{"compound": "gurimite (barium orthovanadate)", "method": "r²SCAN+D3(BJ)", "computed E_gap [eV]": 4.2, "experimental value": "band gap = 3.57 eV (powder, UV-vis diffuse reflectance)"}
{"compound": "RuRb4O4", "space_group": "C2/m", "method": "TPSSh", "net magnetic moment μ [μB per atom]": 0.2}
{"compound": "In2Ga2N3Sb", "space_group": "R3m", "system": "at 16 GPa", "method": "SOGGA11", "volume per atom [Å^3/atom]": 15}
{"compound": "PdSrBaSi", "space_group": "R3m", "method": "PBEsol", "room-temperature resistivity [μΩ cm]": 64}
{"compound": "W4TaMo", "space_group": "Cmmm", "method": "r²SCAN", "volume per atom [Å^3/atom]": 16}
{"compound": "Ba3GeS3O2", "space_group": "Cmm2", "method": "PBEsol", "remark": "doubtful: the cell and its end members may not have kept one structure", "mixing energy relative to Ba3GeO5 and Ba3GeS5 in the P-43m structure [meV per atom]": 8.846}
{"compound": "Ta2Si3C5", "space_group": "P3m1", "system": "uniaxially strained by -0.75% along [0001]", "method": "HSE06", "computed E_gap [eV]": 0.0}
{"compound": "PtN2O2", "space_group": "R-3m", "system": "under 2 GPa", "method": "CAM-B3LYP+SOC", "computed minimum direct band gap [eV]": 7.400}
{"compound": "ZnMgSe2", "space_group": "Pmn2_1", "method": "B3PW91", "computed minimum direct band gap [eV]": 2.700}
{"compound": "GaInTe2", "space_group": "I4/mcm", "method": "PBEsol", "a-axis lattice constant [Å]": 8.264, "c-axis lattice parameter [Å]": 6.678, "density [g/cm^3]": 6.405, "mean nearest-neighbour distance [Å]": 2.826, "shortest bond length from Ga to its first coordination sphere [Å]": 2.655, "longest Ga–X distance (X = first-shell neighbor) [Å]": 2.655}
{"compound": "ReNCl4", "space_group": "I4", "system": "at 6 GPa", "method": "rVV10", "lowest Γ-point phonon frequency excluding acoustic modes (imaginary reported as negative) [cm^-1]": 140.8}
{"compound": "Al2In3P4Sb", "space_group": "Imm2", "system": "fixed In3Al2P4As cell", "method": "HSE06", "computed minimum direct band gap [eV]": 1.381}
{"compound": "Ir3Mg2Sb", "space_group": "P-3m1", "method": "HSE06", "computed E_gap [eV]": 0.0}
{"compound": "PtAg5", "space_group": "P4/mmm", "method": "PBEsol", "ρλ along the c-axis [10⁻¹⁶ Ω m²]": 12.26}
{"compound": "InGeSbI6", "space_group": "P312", "method": "PBEsol", "K0 [GPa]": 16}
{"compound": "RuAsSe", "space_group": "P2_1/c", "method": "r²SCAN", "formation enthalpy [eV per atom]": -0.5}